DFT results

Formula, Symmetry, Case, Method, Remark, Result, experimental value
trigonal K2NaCl3, P-3m1, "(0001) biaxial strain, ε = +0.75%", HSE06@PBE, -, calculated band gap 6.39 eV, -
trigonal Sn3Se2Te, P-3m1, -, GGA-PBE, -, lowest zone-center optical phonon frequency (negative if imaginary) -40.00 1/cm, -
cubic rubidium trifluorozincate, -, -, HSE06@PBE, -, calculated band gap 6.30 eV, -
wurtzite beryllia, P6_3mc, "(10-10) biaxial strain, ε = +2.4%", Tersoff (force field), -, lowest zone-center optical phonon frequency (negative if imaginary) 395.9 1/cm, -
trigonal Ba2HfZrSe6, P-3m1, -, PET-MAD-S 1.6 (machine-learned potential), without LO-TO splitting, highest Γ-point phonon frequency 264 1/cm, -
hexagonal MgCo6Ga6, P6/mmm, -, GGA-PBEsol, -, mass density 7.934 g/cm3; mean NN distance 2.463 Å; lattice parameter a 4.923 Å; c-axis length 7.939 Å; average first-shell bond length around the Ga site 2.497 Å, -
Hf5CuSn3, P63/mcm, +2% biaxial strain in the (0001) plane, GGA-PBE, -, average DOS within approximately ±0.4 eV of the Fermi level 0.708 states/eV per atom, -
orthorhombic MnCoPd3Pt3, Pmm2, constrained to the MnCoPd3Fe3 lattice, GGA-PBE, -, magnetic moment 0.92 μB per atom, -
monoclinic Re4Se3Te5, Pm, -, GGA-PBE, -, calculated band gap 0.00 eV, -
zinc-blende hafnium monocarbide, F-43m, -, r2SCAN+rVV10, -, bulk elastic modulus 171 GPa, "HfC (rock salt, Fm-3m): bulk modulus 243 GPa (single crystal, from measured single-crystal elastic constants)"
tetragonal V2MnCo, P4/mmm, -, GGA-PBEsol, -, magnetic moment 0.39 μB per atom, -
monoclinic Mg5ZnO6, C2/m, "(001) biaxial strain, ε = +2%", AM05, -, calculated band gap 3.26 eV, -
GeSb2Te4 (GST-124), -, "nanosheet, isotropic in-plane strain of +3%", DFT-LDA, doubtful: the gap is so narrow that the bands may be crossed or inverted, calculated band gap 0.03 eV, -
tetragonal CrN (chromium mononitride), I4/mmm, uniaxial [110] strain of -0.8%, revPBE, -, magnetic moment 0.00 μB per atom, -
monoclinic TaPtS4, P2/m, -, PBE+D3(BJ), -, average volume per atom 19.1 A^3/atom, -
Ba2TaRuO6, P4/mmm, "-3% uniaxial strain along [100], other dimensions held", r²SCAN, -, magnetic moment 0.11 μB per atom, -
monoclinic Ge3Si, C2/m, -, GGA-PBE, -, calculated direct band gap 0.645 eV, -
tetragonal MgPbO2, P4mm, -, GGA-PBE, -, me* 0.58 mₑ, -
GaBN2, P-4m2, -, AM05, -, ΔHf -0.78 eV per atom, -
cubic BaB6 (barium boride), Pm-3m, "(110) biaxial strain, ε = -2.4%", GGA-PBEsol, -, lowest zone-center optical phonon frequency (negative if imaginary) 180.5 1/cm, -
ZnMn2Se4, Fd-3m, +1.2% biaxial strain in the (001) plane, GGA-PBE, -, mass density 5.314 g/cm3; mean NN distance 2.509 Å; shortest Se nearest-neighbour distance 2.490 Å; d_max from Se to its first coordination shell 2.595 Å; lattice strain perpendicular to the (001) planes -1.760 %, -
MgZn6O7, Cm, -, rigid-ion Morse (force field), -, lowest zone-center optical phonon frequency (negative if imaginary) 97.25 1/cm, -
hexagonal KSr2AsCl2, P-6m2, -, GGA-PBEsol, -, calculated band gap 0.54 eV, -
Zr2Sn2Te3Se5, -, "nanosheet, constrained to the Zr2Ti2Te3Se5 lattice", GGA-PBE, -, electron work function 4.98 eV, -
MoSSe, Cm, +0.5% biaxial strain in the (100) plane, GFN1-xTB (tight binding), doubtful: it relaxed to a cell whose proportions differ from the given one's by over 8%, me* 0.85 mₑ, -
hexagonal WMoSe2Te2, P-6m2, uniaxial [1-100] strain of +0.75%, LAK, -, me* 0.46 mₑ, -
rhombohedral PdNi6, R-3, -, MEAM (force field), -, arithmetic mean of the Voigt and Reuss shear moduli 80.03 GPa; E_Hill 210.2 GPa; elastic constant C11 319.1 GPa; elastic constant C12 134.3 GPa; elastic constant C13 110.3 GPa; elastic constant C33 341.2 GPa, -
orthorhombic SnGeSi2O8, Pmmm, -, SevenNet-0 (machine-learned potential), -, arithmetic mean of the Voigt and Reuss shear moduli 125.0 GPa; E_Hill 318.5 GPa, -
hexagonal WMo3S8, P-6m2, "(0001) biaxial strain, ε = +1%", DFT-LDA, -, calculated band gap 0.68 eV, -
trigonal elemental selenium, -, "(0001) biaxial strain, ε = -1%", r2SCAN+rVV10, -, average volume per atom 26.4 A^3/atom, unstrained Se (P3121): volume 27.26 Å³/atom (diffraction)
SrMg2CO, P3m1, -2.4% biaxial strain in the (10-10) plane, GGA-PBEsol, without LO-TO splitting, highest Γ-point phonon frequency 523 1/cm, -
cubic TiPd2Ag, Fm-3m, -, MS2, doubtful: it includes the strain energy of another functional's geometry, ΔHf -0.38 eV per atom, -